First-principles data

Q: What does r2SCAN+D3(BJ) give for rock-salt NaF (Fm-3m)?
A: The Voigt–Reuss–Hill shear modulus is 36.71 GPa, the E_VRH is 90.65 GPa, the c11 is 129.4 GPa, the c12 is 20.67 GPa, the c44 is 28.09 GPa and the Hill-averaged Poisson ratio is 0.234.
Experiment gives NaF (Fm-3m) a shear modulus of 30.7 GPa, a Young's modulus of 77 GPa (polycrystal, 298 K), a C11 of 96.3 GPa (300 K), a C12 of 24.2 GPa (single crystal), a C44 of 28.4 GPa (300 K, ultrasonic pulse-echo) and a Poisson's ratio of 0.234 (298.15 K).